Calculated properties

- wurtzite aluminum antimonide in P63mc, #186, +2.4% (0001) biaxial strain, out-of-plane dimension fixed: GW (G0W0@LDA) calculated minimum direct band gap 0.895 eV [measured: unstrained AlSb (zincblende, F-43m): smallest direct gap = 2.22 eV (298 K, electroreflectance)]
- lanthanum yttrium oxide (LaYO3) in P-3m1, #164, (0001) in-plane biaxial strain of +3.6%: RPBE+SOC calculated minimum direct band gap 3.628 eV
- Hf4SSe7 in P3m1, #156: HSE06@PBE calculated minimum direct band gap 2.188 eV
- zinc oxide (ZnO) in P63mc, #186: HSE06@PBE calculated minimum direct band gap 2.406 eV [measured: ZnO (hexagonal, P63mc): band gap = 3.3 eV]
- anatase (titanium dioxide), (110) in-plane biaxial strain of -2%: GFN1-xTB (tight binding) calculated minimum direct band gap 1.697 eV [measured: unstrained TiO2 (anatase, I41/amd): smallest direct gap = 3.5 eV]
- cubic perovskite lead metastannate, at 2 GPa: HSE06@PBE calculated minimum direct band gap 4.145 eV [measured: PbSnO3 (Fd-3m) at ambient pressure: band gap = 2.8 eV (powder, UV-vis diffuse reflectance)]
- InAgSi2O6 in I-42m: DFT (PBE) calculated minimum direct band gap 1.083 eV
- vacancy-ordered double perovskite rubidium hexabromostannate: PBE+D3 calculated minimum direct band gap 0.945 eV
- antimony selenide (Sb2Se3) in Pnma, #62, -1.5% [001] uniaxial strain: HSE06@PBE calculated minimum direct band gap 1.206 eV [measured: unstrained Sb2Se3 (orthorhombic, Pnma): smallest direct gap = 1.17 eV (298 K)]
- strontium zirconate (SrZrO3) in Pnma, #62, -1% [010] uniaxial strain: DFT (PBEsol) calculated minimum direct band gap 3.805 eV
- Bi3SbS6 in R-3m, #166: PBE0@PBE calculated minimum direct band gap 1.380 eV
- KLaTi2O6 in Amm2, #38, under +2.4% shear between [001] and [100]: DFT (PBE) calculated minimum direct band gap 2.506 eV
- KSb2 in C2/m, #12: HSE06@PBE calculated minimum direct band gap 1.196 eV
- Sb2As2Se3Te3 in Pm, #6, -2.4% [100] uniaxial strain: HSE06@PBE (remark: doubtful: the step to a band edge, which was taken from another method's bands, may not hold here) calculated minimum direct band gap 0.645 eV
- arsenic telluride (As2Te3) in C2/m, #12, +0.8% [100] uniaxial strain: PBE+D3(BJ) calculated minimum direct band gap 0.472 eV [measured: unstrained As2Te3 (monoclinic, C2/m): band gap = 1.0 eV (0 K)]
- CaFe2TiO6 in R3: HSE06 hybrid DFT calculated minimum direct band gap 3.406 eV, largest local spin magnetic moment μ_spin 4.124 μ_B
- CdSn3O4, sheet, same cell size and shape as PbSn3O4: HSE06@PBE calculated minimum direct band gap 2.506 eV
- SnS, sheet, +1.5% biaxial strain in its plane: DFT (PBE) calculated minimum direct band gap 1.635 eV
- Sb2SeTe2, sheet: PBE0@PBE calculated minimum direct band gap 1.770 eV
- MgZnSi2O6 in R3: HSE06 hybrid DFT calculated minimum direct band gap 6.796 eV
- YInN2 in R-3m, #166: B3LYP calculated minimum direct band gap 3.497 eV
- 10H-zinc sulfide, -3% [1-100] uniaxial strain: HSE06@PBE calculated minimum direct band gap 3.343 eV [measured: unstrained ZnS (zincblende, F-43m): band gap = 3.8 eV (direct)]
- B1 sodium bromide: PBE0@PBE calculated minimum direct band gap 6.112 eV [measured: band gap = 7.5 eV (rock-salt, approximate)]
- MgI2, sheet: WC calculated minimum direct band gap 3.773 eV
- gallium(II) sulfide (GaS), sheet, in-plane uniaxial ε = +0.8%, ⊥ shortest lattice translation: HSE06@PBE calculated minimum direct band gap 3.335 eV
- HfSnO4 in Pnc2, #30: PW91 calculated minimum direct band gap 2.453 eV
- GeZrO3 in Pm-3m, #221, same cell size and shape as SnZrO3: PBE0 calculated minimum direct band gap 3.511 eV
- cubic indium phosphide in F-43m, #216: DFT (PBE) calculated minimum direct band gap 0.444 eV [measured: band gap = 1.35 eV (cubic (-43m))]
- Sc3Ga2N5 in C2/m, on the lattice of Sc3Al2N5: HSE06 hybrid DFT calculated minimum direct band gap 2.672 eV
- zinc silicon nitride (ZnSiN2) in P3m1, #156, -0.8% [1-100] uniaxial strain: DFT (PBE) calculated minimum direct band gap 0.769 eV
- AlB2N3 in C2/m, at 1.5 GPa: HSE06@PBE calculated minimum direct band gap 4.570 eV
- SnF2Br2 in Cmmm, -2.4% biaxial strain in the (010) plane: DFT-LDA calculated minimum direct band gap 1.095 eV